Computed values

| crystal | symmetry | system | method | remark | result | experiment |
|---|---|---|---|---|---|---|
| InGaCuO4 | R3m | - | PW91 | - | density of states at the Fermi level 0.387 states/eV per atom; electron spin polarization in an energy window around E_F -97.52 %; largest on-site spin moment 0.617 μ_B | - |
| InGaN2 | P3m1 | - | GFN1-xTB (tight binding) | - | minimum optical phonon frequency ω_min at the Γ point (imaginary modes negative) 78.76 cm-1 | - |
| trigonal In2Al5BN8 | P3m1, #156 | - | PBE | - | mean atomic volume 11.3 A^3/atom | - |
| trigonal ordered Cd0.5Zn0.5S0.5Se0.5 | P3m1, #156 | +1% equibiaxial strain in (0001), other strain components zero | PBE | - | calculated band gap 1.04 eV | Cd0.5Zn0.5S0.5Se0.5 (wurtzite, P63mc): band gap 2.43 eV (film, 300 K, optical transmission) |
| trigonal BAl2N3 | P3m1, #156 | 9 GPa | PBEsol | - | volume change -3.588 % | - |
| In3GaScN5 | R3m | on the lattice of In3GaAlN5 | PBE | - | average nearest-neighbor distance ⟨d_NN⟩ 2.063 Å; Sc-site bond length averaged over the 4 nearest neighbours 2.069 Å | - |
| CsLiSnN2 | P-4m2 | +1% biaxial strain in the (001) plane | PBEsol | - | lattice strain Δd/d_0 of the (001) planes -0.652 % | - |
| tetragonal Sr2ZrTaO6 | P4/mmm, #123 | with the lattice vectors of Sr2ZrVO6 | PBEsol | - | average nearest-neighbor distance ⟨d_NN⟩ 2.148 Å; Ta-site bond length averaged over the 6 nearest neighbours 1.984 Å | - |
| SrTiGeO5 | P21/c | -1.2% biaxial strain in the (001) plane | PBEsol | - | effective mass of electrons 1.03 mₑ | - |
| monoclinic W4Mo3 | C2/m, #12 | - | PBEsol | - | distance from tungsten to the closest atom in its first coordination shell 2.721 Å; distance from W to its farthest first-shell neighbor 2.729 Å | - |
| cubic KAgWCl6 | F-43m, #216 | - | revPBE | - | calculated band gap 0.00 eV | - |
| tetragonal CsTlIBr | P4/mmm, #123 | - | PET-MAD-S 1.6 (machine-learned potential) | without LO-TO splitting | ω_max(Γ) 96 cm-1 | - |
| 2H-copper aluminum dioxide | P6_3/mmc, #194 | -4.5% uniaxial strain parallel to [0001] | rigid-ion Morse (force field) | without LO-TO splitting | ω_max(Γ) 1176 cm-1 | unstrained CuAlO2 (rhombohedral delafossite, R-3m): highest zone-centre phonon 767.2 cm⁻¹ (Raman spectroscopy) |
| orthorhombic La3CeO4 | Amm2, #38 | 15 GPa | HSE06 | - | calculated band gap 0.00 eV | - |
| NbSe2 | - | sheet, +1% uniaxial strain along a shortest lattice vector | PBE | - | average nearest-neighbor distance ⟨d_NN⟩ 2.614 Å; height difference Δz between the highest and lowest atoms 3.332 Å; distance from selenium to the closest atom in its first coordination shell 2.614 Å; distance from Se to its farthest first-shell neighbor 2.618 Å; in-plane transverse strain -0.182 % | - |
| tetragonal PdPt | P4/mmm, #123 | with the lattice vectors of PdNi | EAM (force field) | - | G_Hill 86.49 GPa; polycrystalline Young's modulus (Hill) 242.7 GPa; single-crystal elastic constant C11 549.7 GPa; single-crystal elastic constant C12 315.1 GPa; single-crystal elastic constant C13 393.4 GPa; single-crystal elastic constant C33 453.1 GPa | - |
| monoclinic LiBiZrTiO6 | Cm, #8 | - | PBE | - | density ρ 4.959 g cm⁻³; average nearest-neighbor distance ⟨d_NN⟩ 1.953 Å; a-axis length 10.45 Å; lattice parameter b 5.612 Å; unit-cell parameter c 5.528 Å; β (conventional cell) 111.3 ° | - |
| MgTe | Fm-3m | - | B3LYP | - | calculated band gap 1.49 eV | MgTe (phase not stated): band gap 3.49 eV |
| orthorhombic ZnIn2Se4 (zinc indium selenide) | Ama2, #40 | - | PBEsol | - | mean atomic volume 26.4 A^3/atom | ZnIn2Se4 (I-4): volume 26.60 Å³/atom (diffraction) |
| orthorhombic BeS2 | Cccm, #66 | - | PBEsol | - | effective mass of electrons 0.27 mₑ | - |
| calcio-olivine (calcium orthosilicate) | - | - | PBEsol | - | enthalpy of formation -3.17 eV atom⁻¹ | formation enthalpy -539 kcal/mol (γ, single crystal, 298 K) |
| hexagonal lanthanum sesquioxide | P-3m1, #164 | (0001)-plane biaxial strain: +1.5% | PBEsol | - | minimum optical phonon frequency ω_min at the Γ point (imaginary modes negative) 104.0 cm-1; average high-frequency dielectric constant 4.896; zero-frequency electronic refractive index (directional average) 2.213; birefringence n_∥ − n_⊥ relative to the optic axis -0.001 | unstrained La2O3 (P-3m1): electronic permittivity 4 (refractive index squared), refractive index 2.03 (at 589 nm) |
| NbVO5 | Cm | - | B3LYP | - | calculated band gap 3.32 eV | - |
| rhombohedral Ta3MoO6 | R3, #146 | - | PBEsol | - | a-axis length 4.825 Å; unit-cell parameter c 16.57 Å; density ρ 10.95 g cm⁻³; average nearest-neighbor distance ⟨d_NN⟩ 2.088 Å | - |
| cubic Mg2AgCd | Fm-3m, #225 | 4 GPa | PBEsol | - | D(E) averaged from about 0.2 eV below to about 0.2 eV above E_F 0.257 states/eV per atom; average v_F 13.10 10⁵ m/s | - |
| Pb2BiPO6 | P4/mmm | - | r2SCAN | doubtful: it includes the strain energy of another functional's geometry | enthalpy of formation -1.08 eV atom⁻¹ | - |
| trigonal ordered Cd0.5Mg0.5S0.5Se0.5 | P3m1, #156 | (11-20)-plane biaxial strain: +0.5% | MACE-MPA-0 (machine-learned potential) | - | mean atomic volume 26.8 A^3/atom | - |
| orthorhombic ZrTaGe2 | Pmmm, #47 | - | PBE | - | minimum optical phonon frequency ω_min at the Γ point (imaginary modes negative) 19.16 cm-1 | - |
| cubic Mg7Ti | Fm-3m, #225 | - | EAM (force field) | - | G_Hill 20.53 GPa; polycrystalline Young's modulus (Hill) 53.81 GPa; single-crystal elastic constant C11 61.16 GPa; single-crystal elastic constant C12 40.47 GPa; single-crystal elastic constant C44 32.39 GPa; Voigt-Reuss-Hill Poisson ratio ν_VRH 0.311 | - |
| NiPS3 | C2/m | - | PBE+D3(BJ) | not the ground state | a-axis length 5.763 Å; lattice parameter b 9.972 Å; unit-cell parameter c 6.454 Å; density ρ 3.489 g cm⁻³; average nearest-neighbor distance ⟨d_NN⟩ 2.120 Å; β (conventional cell) 107.4 ° | a = 5.816, b = 10.074, c = 6.621 Å (monoclinic layered, single crystal, 293 K, single-crystal XRD, on the paper's own axes) |
| WMoSe2Te2 | P3m1 | -1% biaxial strain in the (0001) plane | HSE06 | doubtful: the k-points may have missed a band edge, or a crossing of bands | calculated band gap 1.05 eV | - |
| rhombohedral ordered Al0.5In1.5O3 | R3, #146 | - | PBE | doubtful: it includes the strain energy of another functional's geometry | enthalpy of formation -1.84 eV atom⁻¹ | - |